{"compound": "Ag7Cu3(110) surface", "space_group": "#123", "system": "d_slab = 8.1 Å", "method": "r²SCAN", "calculated energy band gap [eV]": 0.0}
{"compound": "SnGe2", "space_group": "#141", "method": "N12", "calculated energy band gap [eV]": 0.0}
{"compound": "MgY2S3", "system": "film with its surfaces parallel to the (100) planes, ~8 Å slab cut parallel to {110} of the cubic parent structure, with La occupying the outermost Y sites", "method": "r²SCAN", "calculated energy band gap [eV]": 0.0}
{"compound": "Ag2CdSiS3Se(010) surface", "space_group": "#8", "system": "d_slab = 11.7 Å", "method": "HSE", "calculated energy band gap [eV]": 2.3}
{"compound": "Pt2Si3(10-10) surface", "space_group": "#194", "system": "d_slab = 10.1 Å", "method": "SG4", "calculated energy band gap [eV]": 0.0}
{"compound": "Zr3Co2PtAl3(10-10) surface", "space_group": "#189", "system": "d_slab = 6.0 Å", "method": "HSE", "calculated energy band gap [eV]": 0.0}
{"compound": "Hf2NbTe2", "space_group": "#139", "method": "PBEsol+DMFT", "calculated energy band gap [eV]": 0.0}
{"compound": "FePt2", "space_group": "#139", "method": "HSE12s", "calculated energy band gap [eV]": 0.0}
{"compound": "LiAlSe2(010) surface", "space_group": "#33", "system": "d_slab = 4.1 Å", "method": "HSE", "calculated energy band gap [eV]": 3.7, "observed": "bulk LiAlSe2 (Pna21): band gap = 3.6 eV (powder, optical band gap)"}
{"compound": "HfSi2(0001) surface", "space_group": "#180", "system": "d_slab = 11.3 Å", "method": "HSE", "calculated energy band gap [eV]": 0.0, "observed": "bulk HfSi2 (Cmcm): band gap = 0 eV (metallic, no gap)"}
{"compound": "BSeS", "space_group": "#2", "method": "HSE06+D3", "calculated energy band gap [eV]": 2.8}
{"compound": "Hf2SnGeO8", "space_group": "#119", "method": "HSE", "calculated energy band gap [eV]": 5.1}
{"compound": "TiTaIn2(110) surface", "space_group": "#123", "system": "d_slab = 6.2 Å", "method": "r²SCAN", "calculated energy band gap [eV]": 0.0}
{"compound": "Hf2MnRh", "space_group": "Fm-3m", "system": "(110) surface, 4.5 Å film", "method": "r²SCAN", "calculated energy band gap [eV]": 0.0}
{"compound": "ZrTiNi2InSb", "space_group": "Fdd2", "method": "HSE", "calculated energy band gap [eV]": 0.6}
{"compound": "Ru2Co3Ni2(010) surface", "space_group": "#8", "system": "d_slab = 5.3 Å", "method": "PBEsol+DMFT", "calculated energy band gap [eV]": 0.0}
{"compound": "Ti4NO", "space_group": "#109", "method": "HSE", "calculated energy band gap [eV]": 0.0}
{"compound": "BaAuSn", "space_group": "#63", "method": "r²SCAN", "calculated energy band gap [eV]": 0.0}
{"compound": "CaPtAl(100) surface", "space_group": "#62", "system": "d_slab = 14.2 Å", "method": "HSEsol", "calculated energy band gap [eV]": 0.0}
{"compound": "Y2PtGa2", "space_group": "C2/m", "system": "(010) surface, 4.3 Å film", "method": "HSE", "calculated energy band gap [eV]": 0.0}
{"compound": "BaBi3(111) surface", "space_group": "#221", "system": "d_slab = 5.8 Å", "method": "HISS", "calculated energy band gap [eV]": 0.0}
{"compound": "VMo(110) surface", "space_group": "#221", "system": "d_slab = 12.9 Å", "method": "HSE", "calculated energy band gap [eV]": 0.0}
{"compound": "HfPo", "space_group": "#194", "method": "HSEsol", "calculated energy band gap [eV]": 0.0}
{"compound": "Ba2YS3(11-20) surface", "space_group": "#164", "system": "d_slab = 12.5 Å", "method": "r²SCAN", "calculated energy band gap [eV]": 0.0}
{"compound": "Co2PdSi2(100) surface", "space_group": "#127", "system": "d_slab = 9.9 Å", "method": "HSE", "calculated energy band gap [eV]": 0.0}
{"compound": "Cu7Zn2(10-10) surface", "space_group": "#189", "system": "d_slab = 12.0 Å", "method": "GAM", "calculated energy band gap [eV]": 0.0}
{"compound": "NbV3Rh4In2", "space_group": "#38", "method": "HISS", "calculated energy band gap [eV]": 0.0}
{"compound": "Sc2HfIn(110) surface", "space_group": "#123", "system": "d_slab = 9.2 Å", "method": "HSE", "calculated energy band gap [eV]": 0.0}
{"compound": "CaCu2Al2(100) surface", "space_group": "#139", "system": "d_slab = 6.2 Å", "method": "GGA-PBEsol", "calculated energy band gap [eV]": 0.0}
{"compound": "Ca3V2O8", "space_group": "R-3m", "method": "LDA", "calculated energy band gap [eV]": 3.5, "observed": "Ca3V2O8 (R3c): band gap = 3.55 eV (powder, UV-vis diffuse reflectance)"}
{"compound": "Mg2Zn4Se5Te", "space_group": "#8", "method": "OFR2", "calculated energy band gap [eV]": 1.3}
{"compound": "Ru2Ge3", "space_group": "#116", "method": "TPSSh", "calculated energy band gap [eV]": 0.8, "observed": "band gap = 0.34 eV (tetragonal (high-temperature), high-temperature phase, from resistivity, resistivity vs temperature)"}